Computed values

Experiment gives unstrained Bi2O2Se (I4/mmm) a hole mass of 2.41 m_e (single crystal, longitudinal, ARPES).
Q: What does DFT (r2SCAN) give for Bi2O2Se (I4/mmm) (+2.25% biaxial strain in the (001) plane)?
A: The hole mass (harmonic mean over directions) is 0.535 m_e.

Task: estimate the r²SCAN+D3(BJ) result for GeC (R-3m, no. 166).
Answer: hole mass (harmonic mean over directions) 0.291 m_e

Task: estimate the DFT-PBEsol result for hexagonal La2O2S (P-3m1) (at 16 GPa).
Answer: hole mass (harmonic mean over directions) 1.585 m_e, shear modulus (Hill average) 63.11 GPa, Young's modulus (Hill average) 169.0 GPa, elastic constant C11 255.0 GPa and elastic constant C12 152.8 GPa

Q: What does AM05 give for InBN2 (P-4m2, no. 115)?
A: The hole mass (harmonic mean over directions) is 0.315 m_e.